Benchmark for Li12Mg3Si4 (I-43d)

Volume: calculated: r²SCAN 16 Å³/atom | measured: 16.06 Å³/atom (diffraction)